Task: estimate the r2SCAN result for P_Si in barium silicide (Ba₂Si) in Pnma, No. 62 (1 in 8).
Answer: unit-cell edge length a 8.408 Å, b lattice parameter 5.370 Å, c-axis lattice parameter 10.13 Å, mean distance between the dopant and its 9 nearest neighbours 3.563 Å and relative change in volume per atom -1.342 %

Task: estimate the r2SCAN result for Hf₆TiMoC₆N₂ in Imm2, No. 44.
Answer: ρ_calc 11.69 g cm⁻³, average nearest-neighbor distance 2.228 Å, unit-cell edge length a 6.396 Å, b lattice parameter 6.400 Å, c-axis lattice parameter 9.127 Å and average nearest-neighbor distance around Mo (CN = 6) 2.248 Å

Task: estimate the PBEsol result for Ti2VMo2 in R-3m.
Answer: K0 184 GPa

Q: What does r2SCAN give for iron cobalt rhodium arsenide (FeCoRh₂As₄) in Cc, No. 9?
A: The electronic density of states near the Fermi level (within about 0.4 eV) is 0.437 states/eV per atom and the formation energy referenced to the Pmn21 phases of CoRhAs₂ and FeRhAs₂ is -6.690 meV/atom.

Task: estimate the SOGGA11 result for M-YTaO₄ in C2/c, No. 15.
Answer: ΔEf -2.91 eV/atom
When it is measured, the formation enthalpy is -2067 kJ/mol (powder, 298 K, oxide melt solution calorimetry).

Q: What does HSEsol give for a (001) slab of intermetallic Sr₅Sn₂ (about 8 Å thick, with Al for the outermost Sn) (remark: doubtful: this k-mesh is coarse for a metal)?
A: The work function φ is 2.90 eV.

Task: estimate the PBEsol result for the (11-20) surface of Co2Pd2Ni3 in R3m (3.9 Å film).
Answer: magnetic moment 0.98 Bohr magnetons per atom

Q: What does r2SCAN give for Na_Li (6-fold site) in lithium magnesium cobalt fluoride (Li₂MgCoF₆) in R3, No. 146 (1 in 8)?
A: The total spin magnetic moment of the cell is 12 Bohr magnetons and the largest local spin magnetic moment μ_spin is 2.695 Bohr magnetons.

Q: What does LDA give for a 2D slab of titanium vanadium tin sulfide (TiVSnS₆) in R3, No. 146 (2 layers) (remark: doubtful: the cells may differ in a second way, such as a distortion that only some of them made, so their differences needn't come from the stated change)?
A: The work function φ is 6.06 eV.

Q: What does LDA give for Sb_Te in tetradymite Bi₂Te₂S (1 in 14)?
A: The calculated energy separation between the highest filled and lowest empty states is 0.000 eV.

Task: estimate the PET-OMat-S (machine-learned potential) result for the (100) surface of HfNbAg in P4/nmm (8.5 Å film).
Answer: specific surface energy 1.79 J/m2

Q: What does r²SCAN+rVV10+SOC give for neutral V_Au (site 3 of 3) in lanthanum gold silver germanide (La₂Au₄AgGe₃) in P4̄m2, No. 115 (30-atom cell, from the pure elements) (remark: doubtful: it includes the strain energy of another functional's geometry)?
A: The E_f is 0.70 eV.

Q: What does r2SCAN give for Sn substituting for Bi (site 1 of 2) in Sc4AsSbBi2 in P2/m (1 in 8)?
A: The energy of substitution is 0.80 eV.

Q: What does PBEsol give for neutral V_Cs in Cs₂RhF₄Cl₂ in I4/mmm, No. 139 (36-atom cell, from the pure elements)?
A: The E_f is 4.87 eV.

Task: estimate the r2SCAN result for neutral V_Pd in palladium silver telluride (Pd₄Ag₃Te) in I4/mmm, No. 139 (32-atom cell).
Answer: electronic density of states near the Fermi level (within about 0.4 eV) 0.415 states/eV per atom

Task: estimate the rVV10 result for a 2D slab of CoC₄N₂H₄Cl₂ in Cmmm, No. 65 (1 layer) (remark: doubtful).
Answer: energy of cleavage 0.32 J/m2